When Mo3W4Ta in No. 65 is calculated with r²SCAN, the unit-cell parameter a is 3.182 Å, the unit-cell edge length b is 4.514 Å, the c lattice constant is 17.93 Å, the theoretical density is 15.53 g/cm^3, the average nearest-neighbour interatomic distance is 2.734 Å and the minimum first-shell distance around Mo is 2.725 Å.
When In2GaTe2S2 in Pm is calculated with PBE+D3(BJ), the heat of formation is -0.35 eV per atom.
We ran HSE06@PBE on K4ClBr3 in No. 65 (constrained to the Tl4ClBr3 lattice) and found that its computed band gap Eg is 5.02 eV.
When GeSi6 in No. 160 is calculated with Tersoff (force field), the V/N is 20.4 Å³/atom.
We ran PBEsol+D3(BJ) on Ge3As4 in No. 215 and found that its incompressibility is 62 GPa.
When Pd3TeO6 in No. 146 is calculated with GGA-PBE (remark: doubtful: it includes the strain energy of another functional's geometry), the heat of formation is -0.31 eV per atom.
When HfTiO4 (hafnium titanate) in No. 4 is calculated with GGA-PBEsol, the V/N is 10.4 Å³/atom.
We ran DFT-LDA on Cr2FeSe4 in No. 12 (+3% (010) biaxial strain) and found that its computed band gap Eg is 0.00 eV.
We ran PBE+U on Sr4Ni6TeO16 in Fmm2 and found that its net magnetization is 0.00 μ_B/atom.
When CuSrSb in No. 194 (+3% (0001) biaxial strain) is calculated with r²SCAN, the energy difference ΔE with respect to the unstrained lattice is 19.13 meV per atom and the mean in-plane normal stress in the tension-positive convention is 3.800 GPa.
When ZrTaNb4N6 in P3m1 (at 10 GPa) is calculated with GGA-PBE, the density of states within about 0.4 eV of the Fermi energy is 0.432 states/eV per atom.
We ran optB88-vdW on VTa3O10 in No. 6 (remark: doubtful: it includes the strain energy of another functional's geometry) and found that its heat of formation is -2.99 eV per atom.
When MoCaPb2O6 in No. 225 (constrained to the Ba2CaMoO6 lattice) is calculated with GGA-PBEsol (remark: without LO-TO splitting), the highest-frequency Γ mode without LO–TO splitting is 804 cm-1.
We ran GGA-PBEsol on AlGa5N6 in No. 156 (remark: doubtful: it includes the strain energy of another functional's geometry) and found that its heat of formation is -0.89 eV per atom.
We ran r²SCAN on CsCl-type RbBr in Pm-3m (+2.25% uniaxial strain along [110]) and found that its frequency of the lowest Γ-point optical mode (negative values denote imaginary frequencies) is 68.85 cm-1.
When zincblende cadmium(II) sulfide in No. 216 (-3% (111) biaxial strain) is calculated with SevenNet-l3i5 (machine-learned potential), the energy difference ΔE with respect to the unstrained lattice is 12.80 meV per atom and the mean in-plane normal stress in the tension-positive convention is -2.652 GPa.
We ran DFT-LDA on MoW2GeSi5 in No. 42 (+1.6% (001) biaxial strain) and found that its distance from germanium to the furthest atom in its first coordination sphere is 2.676 Å and its strain along the (001) plane normal is -0.559 %.
We ran PET-MAD-S 1.6 (machine-learned potential) on CdLuGe in No. 186 and found that its heat of formation is -0.39 eV per atom.
We ran GLLB-SC on SnTiBa2O6 in No. 25 (-2.4% (100) biaxial strain) and found that its computed band gap Eg is 4.16 eV.
We ran RPBE on YIrC2 in Amm2 (remark: doubtful: it includes the strain energy of another functional's geometry) and found that its heat of formation is -0.36 eV per atom.
We ran MACE-MPA-0 (machine-learned potential) on MgIn2S4 (magnesium thioindate) in No. 227 and found that its V/N is 22.9 Å³/atom. As measured, it has a volume of 21.80 Å³/atom (diffraction).
When Hf6C5 in No. 12 is calculated with DFT-LDA, the avg. NN distance at the Hf site (5 neighbors) is 2.275 Å.
When hexagonal zinc(II) sulfide (+2% (0001) biaxial strain) is calculated with r²SCAN, the energy difference ΔE with respect to the unstrained lattice is 7.108 meV per atom and the mean in-plane normal stress in the tension-positive convention is 3.025 GPa.
When In7P6As in No. 44 is calculated with GGA-PBE, the computed minimum vertical band gap is 0.221 eV.
We ran GGA-PBEsol on Ge2Si in No. 12 (+0.5% (010) biaxial strain) and found that its V/N is 22.1 Å³/atom.
We ran GGA-PBEsol on SnHfO4 in No. 65 (-2.25% (001) biaxial strain) and found that its distance from oxygen to the furthest atom in its first coordination sphere is 2.076 Å and its strain along the (001) plane normal is 1.617 %.
When HgMgSeTe in No. 160 is calculated with MACE-MPA-0 (machine-learned potential), the elastic modulus C44 is 10.63 GPa, the Poisson's ratio νH in the Hill approximation is 0.336, the longitudinal sound speed in the polycrystalline material is 3.164 km/s, the transverse acoustic velocity vT in polycrystalline form is 1.574 km/s and the ΘD (elastic) is 165.2 K.
We ran vdW-DF2 on a sheet of CdI2 (+4% biaxial strain in its plane) and found that its frequency of the lowest Γ-point optical mode (negative values denote imaginary frequencies) is 43.91 cm-1.
When Al2Co15Tm2 in No. 166 is calculated with GGA-PBE, the V/N is 12.7 Å³/atom.
When CoRuB2 in No. 11 is calculated with MACE-MPA-0 (machine-learned potential), the incompressibility is 323 GPa.
We ran MS2 on Ir2Si in P63/mmc and found that its density of states within about 0.2 eV of the Fermi energy is 0.466 states/eV per atom.
When YAlO3 (yttrium monoaluminate) in No. 148 (2 GPa) is calculated with HSE06@PBE, the computed minimum vertical band gap is 6.809 eV.